hexagonal Ga3AlSe4 (space group P6_3mc, No. 186)
functional: r2SCAN+rVV10
volume: 24.6 Å³ per atom

rhombohedral LaCeN2 (space group R-3m, No. 166)
functional: r2SCAN
volume: 17.3 Å³ per atom

rhombohedral AgSeCN (space group R3m, No. 160)
functional: HSE06
volume: 26.4 Å³ per atom

orthorhombic CaAuGa (space group Pnma, No. 62)
functional: PBEsol
volume: 20.7 Å³ per atom
experiment: volume 21.31 Å³/atom (diffraction)

orthorhombic ZrTi2Sb (space group Cmcm, No. 63)
functional: PBEsol
volume: 19.2 Å³ per atom

monoclinic Sc3GeN2 (space group C2/m, No. 12)
functional: r2SCAN
volume: 15.2 Å³ per atom

orthorhombic Rb2TiTeS2 (space group Cmcm, No. 63)
functional: r2SCAN+rVV10
volume: 30.4 Å³ per atom

tetragonal Zr5VSb2 (space group I4/mcm, No. 140)
functional: r2SCAN
volume: 21.8 Å³ per atom

triclinic Cu2Ti3V(PO4)6 (space group P1, No. 1)
functional: r2SCAN+U
volume: 12.4 Å³ per atom

powellite (CaMoO4)
functional: HSE06
volume: 13.1 Å³ per atom
experiment: volume 12.99 Å³/atom (298 K, diffraction)

MoPd8 (space group I4/mmm)
functional: r2SCAN
volume: 14.9 Å³ per atom

ZrMoN2 (space group P63/mmc)
functional: r2SCAN
volume: 11.0 Å³ per atom